DFT results

compound & symmetry & method & calculated E$_{g}$^dir [eV] & measured \\
\hline
CdS$_{5}$Zn$_{4}$ & R3m & BLYP & 1.319 & CdS5Zn4 (alloy, F-43m): band gap = 3.25 eV (film, 190 nm, optical absorption) \\